Computed values

[r²SCAN+rVV10] HgGa2Se2 (P6_3/mmc, #194), (0001) surface: surface energy = 0.1 J/m²
[HSE06+D3] PoO2 (Pbca): volume = 14 Å³ per atom [experiment: PoO2 (Fm-3m): volume 14.93 Å³/atom (diffraction)]
[DFT (r2SCAN)] TiNb2Cu (P4/nmm, #129), (108) surface: surface energy = 2.1 J/m²
[DFT (r2SCAN)] CaCu4As2 (R-3m, #166): energy of formation = -0.4 eV per atom
[r²SCANh] Cd2SnGe2Te3Se2 (P3m1, #156): volume = 29 Å³ per atom
[hybrid DFT (HSE06)] (OF2)(SF6) (Cm, #8): calculated least direct gap = 6.32 eV
[Boltzmann equation in r²SCAN] AlAsO4 (P3_221, #154): share of the lattice thermal conductivity that is tunnelling between modes at 300 K by the Boltzmann equation in r2SCAN = 9.00 %, ratio of the best direction's lattice thermal conductivity to the worst's at 300 K by the Boltzmann equation in r2SCAN = 2.17, lattice thermal conductivity in its worst direction at 300 K by the Boltzmann equation in r2SCAN = 3.38 W/(m K), mean width of the phonons, as a share of their frequency, at 300 K by the Boltzmann equation in r2SCAN = 1.90 %, mean lattice thermal conductivity at 300 K by the Boltzmann equation in r2SCAN = 4.70 W/(m K), mean lattice thermal conductivity in r2SCAN at 300 K in grains of 20 nm = 2.3 W/(m K)
[DFT (r2SCAN)] DyCuZnAl2 (I4mm, #107): resistivity at 300 K of a square wire 8 nm wide in r2SCAN = 24.0 μΩ cm